Computed values

Task: estimate the DFT (r2SCAN) result for a 2D slab of Sb₄SSeTe₄.
Answer: lattice constant a 4.173 Å, lattice constant b 7.313 Å, mean distance to the nearest neighbour 2.845 Å, height between the outermost atoms 7.384 Å, shortest distance from Te to its first shell of neighbours 2.887 Å and longest distance from Te to its first shell of neighbours 3.319 Å

As measured, C3H2F6O4S2 (P21) has a = 5.429, b = 9.24, c = 9.298 Å (294 K, X-ray diffraction, on the paper's own axes).
Task: estimate the HSE06+D3 result for C3H2F6O4S2 (space group P21) (at 1 GPa).
Answer: lattice constant a 5.113 Å, lattice constant b 8.966 Å, lattice constant c 8.890 Å, density 2.334 g/cm³, mean distance to the nearest neighbour 1.316 Å and shortest distance from S to its first shell of neighbours 1.412 Å

Task: estimate the DFT (r2SCAN) result for orthorhombic TiCu₃Al₈ intermetallic (space group C222) (at a pressure of 12 GPa).
Answer: lattice constant a 4.836 Å, lattice constant b 8.636 Å, lattice constant c 8.056 Å, density 4.485 g/cm³ and mean distance to the nearest neighbour 2.469 Å

Q: What does hybrid DFT (HSE06) give for triclinic Ag₂CdZn₃Ga₂S₈ (space group P1) (at a pressure of 4 GPa)?
A: The lattice constant a is 6.340 Å, the lattice constant b is 6.587 Å, the lattice constant c is 7.816 Å, the density is 4.681 g/cm³, the mean distance to the nearest neighbour is 2.307 Å and the shortest distance from Ag to its first shell of neighbours is 2.476 Å.

In the lab, unstrained CI4 (I-42m) shows a = 6.42, c = 9.576 Å (298 K, neutron powder diffraction). In the lab, unstrained CI4 (cubic, P-43m) shows a density of 4.32 g/cm³.
Task: estimate the HSE06+D3 result for tetragonal CI₄ (space group I4̄2m) (uniaxially strained by -0.8% along [110]).
Answer: lattice constant a 6.426 Å, lattice constant c 9.801 Å, density 4.264 g/cm³, mean distance to the nearest neighbour 2.151 Å, shortest distance from I to its first shell of neighbours 2.151 Å and longest distance from I to its first shell of neighbours 2.151 Å

Task: estimate the DFT (r2SCAN) result for orthorhombic Hf₅ZrC₂P₂ (space group Amm2) (+3% biaxial strain parallel to (100)).
Answer: lattice constant a 8.434 Å, lattice constant b 3.522 Å, lattice constant c 11.21 Å, density 10.67 g/cm³, mean distance to the nearest neighbour 2.364 Å and shortest distance from C to its first shell of neighbours 2.226 Å

Task: estimate the hybrid DFT (HSE06) result for monoclinic Rb₂K₂AuBr₂Cl (space group P2/m).
Answer: lattice constant a 8.332 Å, lattice constant b 4.785 Å, lattice constant c 8.360 Å, density 3.392 g/cm³, mean distance to the nearest neighbour 3.368 Å and β of the conventional cell 109.6 °

Task: estimate the r2SCAN+D3(BJ) result for AsO (space group Cmc21) (at 4.5 GPa).
Answer: lattice constant a 10.56 Å, lattice constant b 3.890 Å, lattice constant c 7.798 Å, density 5.654 g/cm³, mean distance to the nearest neighbour 1.781 Å and mean distance from the O site to its 4 nearest neighbours 2.232 Å

Experiment gives C9H11ClN2O (P-1) a = 7.275, b = 8.882, c = 9.323 Å (single crystal, 293 K, single-crystal X-ray diffraction, on the paper's own axes).
Q: What does HSE06+D3 give for triclinic C₉H₁₁ClN₂O (space group P1̄) (at a pressure of 1.5 GPa)?
A: The lattice constant a is 6.771 Å, the lattice constant b is 8.688 Å, the lattice constant c is 8.593 Å, the density is 1.512 g/cm³, the mean distance to the nearest neighbour is 1.126 Å and the shortest distance from O to its first shell of neighbours is 0.978 Å.

Q: What does DFT (r2SCAN) give for Pb4Cu4TeSSe4 (space group P-1) (+2.4% biaxial strain in the (100) plane)?
A: The lattice constant a is 6.504 Å, the lattice constant b is 7.577 Å, the lattice constant c is 8.354 Å, the density is 7.658 g/cm³, the mean distance to the nearest neighbour is 2.585 Å and the shortest distance from Te to its first shell of neighbours is 2.700 Å.

Task: estimate the DFT (r2SCAN) result for rhombohedral Cd₇ZnSeTe₇ (space group R3m) (-2% biaxial strain parallel to (0001)).
Answer: lattice constant a 4.468 Å, lattice constant c 91.00 Å, density 5.778 g/cm³, mean distance to the nearest neighbour 2.748 Å, shortest distance from Zn to its first shell of neighbours 2.645 Å and longest distance from Zn to its first shell of neighbours 2.703 Å

Experimentally, PdSn (oP8, Pnma) has a = 6.13 Å (on the paper's own axes).
Task: estimate the DFT (r2SCAN) result for orthorhombic PdSn (uniaxially strained by -0.75% along [100]).
Answer: lattice constant a 6.104 Å, lattice constant b 3.935 Å, lattice constant c 6.496 Å, density 9.584 g/cm³, mean distance to the nearest neighbour 2.665 Å and shortest distance from Sn to its first shell of neighbours 2.665 Å

Experimentally, unstrained NiAs (niccolite, P63/mmc) has a density of 7.57 g/cm³ (273 K). Experimentally, unstrained NiAs (nickeline, P63/mmc) has a = 3.602, c = 5.009 Å.
Task: estimate the DFT (r2SCAN) result for nickeline (NiAs) (+0.75% biaxial strain parallel to (0001)).
Answer: lattice constant a 3.629 Å, lattice constant c 4.978 Å, density 7.816 g/cm³, mean distance to the nearest neighbour 2.437 Å, shortest distance from As to its first shell of neighbours 2.437 Å and longest distance from As to its first shell of neighbours 2.437 Å

In experiments on Mn3Ir (Pm-3m), a = 3.77 Å and the density is 11070 kg/m³ (L12 (AuCu3 type)).
Task: estimate the DFT (r2SCAN) result for Mn3Ir (space group Pm-3m).
Answer: lattice constant a 3.921 Å, density 9.833 g/cm³ and mean distance to the nearest neighbour 2.773 Å

Task: estimate the hybrid DFT (HSE06) result for rhombohedral ruthenium gallium chloride (RuGaCl₆) (space group R3̄) (-3% biaxial strain parallel to (0001)).
Answer: lattice constant a 5.842 Å, lattice constant c 16.38 Å, density 3.947 g/cm³, mean distance to the nearest neighbour 2.361 Å, shortest distance from Ga to its first shell of neighbours 2.382 Å and longest distance from Ga to its first shell of neighbours 2.382 Å

Experimentally, unstrained Li2SrNb2O7 (I4/mmm) has a = 3.958, c = 18.011 Å (diffraction).
Task: estimate the hybrid DFT (HSE06) result for Ruddlesden–Popper Li₂SrNb₂O₇ (space group I4/mmm) (+0.5% biaxial strain parallel to (001)).
Answer: lattice constant a 3.957 Å, lattice constant c 18.03 Å, density 4.697 g/cm³, mean distance to the nearest neighbour 2.025 Å, shortest distance from Li to its first shell of neighbours 2.060 Å and longest distance from Li to its first shell of neighbours 2.060 Å

Task: estimate the DFT (r2SCAN) result for cubic WRh₇ intermetallic (space group Fm3̄m).
Answer: lattice constant a 7.645 Å, density 13.44 g/cm³ and mean distance to the nearest neighbour 2.703 Å

Experiment gives PbO (Pbcm) a = 5.891, b = 5.489, c = 4.775 Å (diffraction, on the paper's own axes). Experiment gives PbO (yellow, Pbcm) at ambient pressure a density of 9.66 g/cm³.
Q: What does HSE06+D3 give for β-PbO (space group Pbcm) (at a pressure of 0.5 GPa)?
A: The lattice constant a is 5.947 Å, the lattice constant b is 5.590 Å, the lattice constant c is 4.696 Å, the density is 9.496 g/cm³, the mean distance to the nearest neighbour is 2.219 Å and the shortest distance from Pb to its first shell of neighbours is 2.219 Å.

Task: estimate the DFT (r2SCAN) result for orthorhombic hafnium aluminum carbide (Hf₃AlC) (space group Cmcm).
Answer: lattice constant a 3.347 Å, lattice constant b 11.47 Å, lattice constant c 9.003 Å, density 11.04 g/cm³ and mean distance to the nearest neighbour 2.395 Å

Q: What does HSE06+D3 give for monoclinic C₃H₃BrN₂O₃ (space group P2₁/m) (+0.5% biaxial strain parallel to (100))?
A: The lattice constant a is 6.797 Å, the lattice constant b is 6.420 Å, the lattice constant c is 7.070 Å, the density is 2.192 g/cm³, the mean distance to the nearest neighbour is 1.270 Å and the shortest distance from O to its first shell of neighbours is 1.221 Å.

In the lab, unstrained SrO2 (tetragonal, I4/mmm) shows a density of 4.78 g/cm³ (298 K).
Q: What does DFT (PBEsol) give for orthorhombic strontium oxide (SrO₂) (space group Pnma) (+1% biaxial strain parallel to (010))?
A: The lattice constant a is 8.225 Å, the lattice constant b is 4.836 Å, the lattice constant c is 5.204 Å, the density is 3.839 g/cm³, the mean distance to the nearest neighbour is 1.828 Å and the shortest distance from Sr to its first shell of neighbours is 2.508 Å.

Task: estimate the DFT (r2SCAN) result for La2MnCo3As4 (space group P-4m2).
Answer: lattice constant a 4.207 Å, lattice constant c 9.860 Å, density 7.699 g/cm³ and mean distance to the nearest neighbour 2.565 Å

Q: What does DFT (r2SCAN) give for monoclinic In₅GaAs₂Sb₄ (space group Cm) (+0.5% biaxial strain parallel to (010))?
A: The lattice constant a is 19.56 Å, the lattice constant b is 4.476 Å, the lattice constant c is 9.028 Å, the density is 5.530 g/cm³, the mean distance to the nearest neighbour is 2.682 Å and the shortest distance from As to its first shell of neighbours is 2.501 Å.

Task: estimate the DFT (r2SCAN) result for tetragonal ZrPd₂Cu intermetallic (space group I4/mmm) (-1.5% biaxial strain parallel to (110)).
Answer: lattice constant a 3.977 Å, lattice constant c 7.717 Å, density 10.01 g/cm³, mean distance to the nearest neighbour 2.771 Å, shortest distance from Zr to its first shell of neighbours 2.771 Å and longest distance from Zr to its first shell of neighbours 2.850 Å

Measurements on Ni3In (Ni3Sn type, P63/mmc) find a = 5.32, c = 4.24 Å.
Q: What does DFT (PBEsol) give for hexagonal Ni₃In intermetallic (space group P6₃/mmc) (FM state)?
A: The lattice constant a is 5.267 Å, the lattice constant c is 4.165 Å, the density is 9.656 g/cm³ and the mean distance to the nearest neighbour is 2.513 Å.

Experiment gives Pd3Bi2Se2 (monoclinic parkerite-type, C2/m) a = 11.74, b = 8.434, c = 8.416 Å (single crystal, 296 K, single-crystal XRD, on the paper's own axes).
Q: What does DFT (r2SCAN) give for Pd3Bi2Se2 (space group C2/m) (+0.75% uniaxial strain along [001])?
A: The lattice constant a is 11.93 Å, the lattice constant b is 8.510 Å, the lattice constant c is 8.547 Å, the density is 9.482 g/cm³, the mean distance to the nearest neighbour is 2.575 Å and the shortest distance from Bi to its first shell of neighbours is 2.793 Å.

Measurements on Sb2Te (P-3m1) find a = 4.274, c = 17.652 Å (trigonal).
Task: estimate the r2SCAN+D3(BJ) result for delta-Sb₂Te.
Answer: lattice constant a 4.307 Å, lattice constant c 17.77 Å, density 6.476 g/cm³, mean distance to the nearest neighbour 2.981 Å, shortest distance from Te to its first shell of neighbours 3.004 Å and longest distance from Te to its first shell of neighbours 3.164 Å

Q: What does DFT (r2SCAN) give for cubic LuRuZn₄ intermetallic (space group F4̄3m)?
A: The lattice constant a is 7.098 Å, the density is 9.985 g/cm³ and the mean distance to the nearest neighbour is 2.636 Å.

Experiment gives TiGe2 (Fddd) a = 8.618, b = 5.037, c = 8.796 Å (powder XRD, on the paper's own axes). Experiment gives unstrained TiGe2 (TiSi2 type, Fddd) a density of 6.69 g/cm³ (X-ray).
Q: What does DFT (r2SCAN) give for C54 TiGe₂ (space group Fddd) (uniaxially strained by -3% along [010])?
A: The lattice constant a is 5.046 Å, the lattice constant b is 8.364 Å, the lattice constant c is 8.779 Å, the density is 6.925 g/cm³, the mean distance to the nearest neighbour is 2.623 Å and the shortest distance from Ge to its first shell of neighbours is 2.623 Å.

Task: estimate the DFT (r2SCAN) result for monoclinic lanthanum yttrium tantalum oxide (LaYTa₂O₈) (space group C2) (-1% biaxial strain parallel to (001)).
Answer: lattice constant a 7.048 Å, lattice constant b 11.10 Å, lattice constant c 5.112 Å, density 7.693 g/cm³, mean distance to the nearest neighbour 1.977 Å and shortest distance from Y to its first shell of neighbours 2.299 Å

Q: What does DFT (r2SCAN) give for trigonal Mo₂Ru₃ intermetallic (space group P3m1) (uniaxially strained by +1.5% along [0001])?
A: The lattice constant a is 2.735 Å, the lattice constant c is 22.42 Å, the density is 11.32 g/cm³, the mean distance to the nearest neighbour is 2.700 Å, the shortest distance from Mo to its first shell of neighbours is 2.697 Å and the longest distance from Mo to its first shell of neighbours is 2.981 Å.

Q: What does DFT (r2SCAN) give for monoclinic Y₄Co₂Sn₅ intermetallic (space group C2/m) (+1% biaxial strain parallel to (010))?
A: The lattice constant a is 13.95 Å, the lattice constant b is 4.390 Å, the lattice constant c is 10.68 Å, the density is 6.868 g/cm³, the mean distance to the nearest neighbour is 2.758 Å and the shortest distance from Y to its first shell of neighbours is 3.035 Å.